First-principles data

PET-OMAD-S (machine-learned potential) run on Au8AgSn2 (space group C2/m) finished: mean atomic volume = 18.2 Å³ per atom
EAM (force field) run on monoclinic AgCu (space group P2₁/m) finished: mean atomic volume = 14.5 Å³ per atom
SevenNet-0 (machine-learned potential) run on rhombohedral CaLaPTe (space group R3m) finished: mean atomic volume = 30.1 Å³ per atom
HSE06 run on La6BiSbO6 (space group Cm) finished: mean atomic volume = 22.2 Å³ per atom
PBEsol run on monoclinic InO₄Ru (space group P2₁/c) (remark: doubtful) finished: mean atomic volume = 11.6 Å³ per atom
r2SCAN+D4 run on MgTe (space group R3m) finished: mean atomic volume = 33.4 Å³ per atom [experiment: MgTe (P63mc): volume 33.00 Å³/atom (diffraction)]
OFR2 run on monoclinic Sb₂Sr (space group P2₁/m) finished: mean atomic volume = 31.1 Å³ per atom
MACE-MPA-0 (machine-learned potential) run on orthorhombic HfO₈Ta₂V (space group C222), at 12 GPa finished: mean atomic volume = 12.4 Å³ per atom
PET-OMat-S (machine-learned potential) run on rhombohedral AlInPSb (space group R3m) finished: mean atomic volume = 27.9 Å³ per atom
r2SCAN run on monoclinic C₂Sc₂Ta (space group C2/c) finished: mean atomic volume = 14.6 Å³ per atom
r2SCAN run on tetragonal Cu₂MnTe₄Zn (space group P-42m) (remark: not the ground state) finished: mean atomic volume = 25.9 Å³ per atom
vdW-DF-cx run on rhombohedral La₂Ni₃Pt (space group R-3m) finished: mean atomic volume = 17.0 Å³ per atom
SOGGA11 run on tetragonal La₃N₂Sn (space group I4/mmm) finished: mean atomic volume = 23.9 Å³ per atom
r2SCAN run on orthorhombic Cu₅Sn (space group Cmmm) finished: mean atomic volume = 13.2 Å³ per atom
HSE06 run on rhombohedral Ag₂GaY₄Zn (space group R-3m) finished: mean atomic volume = 23.8 Å³ per atom
LDA run on tetragonal Cu₄GaMg₃ (space group I4/mmm) finished: mean atomic volume = 14.1 Å³ per atom
r2SCAN run on orthorhombic PSnTe₂Y₄ (space group Imma), C2/m order with 62% unlike pairs finished: mean atomic volume = 28.2 Å³ per atom
r2SCAN run on rhombohedral GaO₄ScZn (space group R3m) finished: mean atomic volume = 11.4 Å³ per atom
PBEsol run on Ti2Pd2GaSb (space group Pmm2) (remark: doubtful: it relaxed to a cell whose proportions differ from the given one's by over 8%) finished: mean atomic volume = 18.2 Å³ per atom
AM05 run on tetragonal Ni₂TaZn (space group P4/mmm) finished: mean atomic volume = 12.6 Å³ per atom
PBEsol run on VSi2C3 (space group Cmc21), Cmc21 order with 44% unlike pairs finished: mean atomic volume = 10.8 Å³ per atom
MACE-MPA-0 (machine-learned potential) run on ZnHfO3 (space group R-3) finished: mean atomic volume = 11.9 Å³ per atom
PBEsol run on tetragonal Ga₂Se₂Te (space group I4₁md), -1.5% biaxial strain in the (001) plane finished: mean atomic volume = 27.6 Å³ per atom [experiment: unstrained Ga2Se2Te (I41md): volume 28.26 Å³/atom (diffraction)]
r2SCAN run on orthorhombic Bi2Se3 (space group Pnma), +0.75% biaxial strain in the (001) plane finished: mean atomic volume = 30.0 Å³ per atom [experiment: unstrained Bi2Se3 (Pnma): volume 28.11 Å³/atom (diffraction)]